Formula & Symmetry & System & Method & Remark & Result & observed \\
\hline
PbBiO2Cl & Cmcm & - & hybrid DFT (HSE06) & - & calculated smallest direct gap 3.109 eV & optical gap 2.45 eV (at an unstated temperature, by diffuse reflectance, on a powder) \\
SeS$_2$ & C2, no. 5 & uniaxial [010] strain of +1.5% & HSE06+D3(BJ) & - & calculated band gap 2.35 eV & - \\
TiZrSe$_2$S$_2$ & P2/m, no. 10 & - & r²SCAN+rVV10 & doubtful: the gap is so narrow that the bands may be crossed or inverted & calculated band gap 0.03 eV & - \\
CN2OS2 & P212121 & - & DFT (LDA) & - & electron effective mass 2.39 m_e & - \\